O₅SbV [Amm2] | PBE (remark: doubtful) | electron effective mass: 0.41 m_0
Si₄TiZr₃ [Pm] | r2SCAN (remark: doubtful: it includes the strain energy of another functional's geometry) | ΔH_f: -0.92 eV/atom
ε-Ti2N [P42/mnm], +3% uniaxial strain along [100] | r2SCAN+rVV10 | DOS near E_F (about ±0.2 eV): 0.456 states/eV per atom
cubic perovskite BaRuO3 [Pm-3m] | PBE (remark: doubtful) | net magnetization: 0.32 μ_B/atom [measured: saturation moment per atom 0.16 μB (3C cubic perovskite)]